Sc3RuAg2, (110) thin film, thickness ≈ 9 Å, indices referred to the ordered cell, Mg substituted for the outermost Ag; GGA-PBEsol; electronic density of states near the Fermi level (within about 0.2 eV): 1.049 states/eV per atom
cubic Ba2TiTaO6 (space group #225), Hf atom occupying a Ta lattice site, substitution level 1/4; r²SCAN+rVV10; substitution energy: -1.98 eV
6R-TaSe2, Mn atom occupying a Ta lattice site (site 2 of 2), substitution level 1/8; MACE-MPA-0 (machine-learned potential) (remark: doubtful: it includes the strain energy of another functional's geometry); substitution energy: 1.41 eV
tetragonal CaHfPd6 (space group #123), Ba atom occupying a Ca lattice site, substitution level 1/4; r²SCAN; electronic density of states near the Fermi level (within about 0.4 eV): 0.435 states/eV per atom
orthorhombic GaSI (space group #31), neutral S vacancy, 36-atom simulation cell, with respect to the elemental phases; HSE06+D3(BJ) (remark: doubtful: it includes the strain energy of another functional's geometry); formation energy E_f: 3.51 eV
tetragonal ScPd2Cu(100) surface (space group #139), d_slab = 4.0 Å; BEEF-vdW; work function Φ: 4.15 eV
FeSb2O6 (space group P42/mnm); HSE; electronic density of states near the Fermi level (within about 0.4 eV): 0.089 states/eV per atom; electron spin polarization in an energy window around EF: -94.24 %; highest spin moment of any atom: 3.597 μ_B
cinnabar-type HgO, Be atom occupying a Hg lattice site, 8.33% Be substitution; HSE; theoretical widest DOS gap near the Fermi level EF: 2.161 eV; theoretical gap between the highest occupied and lowest unoccupied levels: 2.161 eV [measured: undoped HgO (Pnma): band gap = 2.19 eV (powder, photoconductivity)]
tetragonal Ca2ZnGa3Al4 (space group #115), neutral interstitial Ga, 30-atom simulation cell, with respect to the elemental phases; DFT-LDA (remark: doubtful: it includes the strain energy of another functional's geometry); formation energy E_f: 1.58 eV
hexagonal Sc3RhAl3Sn2(10-10) surface (space group #189), d_slab = 18.0 Å; r²SCAN; electronic density of states near the Fermi level (within about 0.2 eV): 0.377 states/eV per atom
tetragonal CuFeSb (space group #129); GGA-PBEsol; bulk modulus K: 117 GPa
monoclinic W4MoS6Te4 (space group #8), isolated sheet, 2-layer-thick film; rVV10 (remark: doubtful); electron affinity χ: 3.65 eV